Calculated properties

compound & space group & case & functional & remark & ΔH$_{f}$ [eV/atom] & observed \\
\hline
CdZnGa$_{4}$O$_{8}$ & F-43m, cubic & - & PBEsol & - & -1.8 & - \\
Fe3Au & Pm-3m & - & LDA & - & 0.2 & - \\
Ti$_{2}$TaNbCo$_{8}$ & R3m, rhombohedral & - & PBEsol & - & -0.3 & - \\
TaRhCu2 & P4/mmm & - & BLYP & doubtful: it includes the strain energy of another functional's geometry & 0.0 & - \\
InAlPAs & Pmm2, orthorhombic & - & PW91 & - & -0.4 & - \\
PbZnSiSe$_{4}$ & I-4, tetragonal & - & r2SCAN & - & -0.5 & - \\
In$_{7}$AlAs$_{8}$ & Pmm2, orthorhombic & - & WC & - & -0.2 & - \\
AuZn$_{3}$ & P-6m2, hexagonal & - & AM05 & - & -0.1 & AuZn3 (Pm-3n): formation enthalpy -93.8 kJ/mol (298 K) \\
Sn$_{3}$ZrS$_{4}$Se$_{4}$ & P-3m1, trigonal & - & r2SCAN+D3(BJ) & - & -0.8 & - \\
Hg2Zn4Se3Te3 & P3m1 & - & PET-MAD-S 1.6 (machine-learned potential) & - & -0.5 & - \\
Ag$_{2}$Ga$_{2}$SeS$_{3}$ & P1, triclinic & P1 configuration, 58% heteroatomic pairs & MACE-MPA-0 (machine-learned potential) & - & -0.4 & - \\
InAlP$_{2}$ & Cm, monoclinic & - & PET-MAD-S 1.6 (machine-learned potential) & - & -0.5 & - \\
TaNb$_{3}$C$_{2}$N$_{2}$ & C2/m, monoclinic & - & AM05 & - & -1.0 & - \\
GaBP$_{2}$ & P-4m2, tetragonal & - & PBE & - & -0.2 & - \\
ReFeAs & P-62m & - & PBE & - & 0.2 & - \\
CaIrO3-type gallia & Cmcm, orthorhombic & - & MACE-MPA-0+D3(BJ) (machine-learned potential) & - & -1.9 & Ga2O3 (C2/m): formation enthalpy -1089 kJ/mol (298 K, Kubaschewski thermochemical tables) \\